formula & symmetry & functional & volume per atom [Å³/atom] & experiment \\
\hline
SrTi4O9 & No. 85 & DFT-HSE06 & 14 & - \\
Hf3OsCu2 & No. 164 & DFT-r2SCAN & 17 & - \\
TbNiGe & No. 62 & DFT-r2SCAN & 18 & - \\
ScCd3 & No. 194 & DFT-r2SCAN & 21 & volume = 21.05 Å³/atom (diffraction) \\
InGeTe & R-3m & r2SCAN+rVV10 & 31 & - \\
NaMn2(PO4)(P2O7) & C2/c & DFT-r2SCAN & 12 & - \\
InSn2S4 & No. 166 & DFT-r2SCAN & 24 & - \\
Cr2AlB2 & Cmmm & DFT-r2SCAN & 9 & - \\
Sr2CuZn2P3 & No. 194 & DFT-r2SCAN & 21 & - \\
BiInTeO6 & No. 163 & DFT-r2SCAN & 14 & - \\
Zr3AuS & No. 63 & DFT-r2SCAN & 20 & - \\
SbCl4F & No. 82 & r2SCAN+D4 & 27 & - \\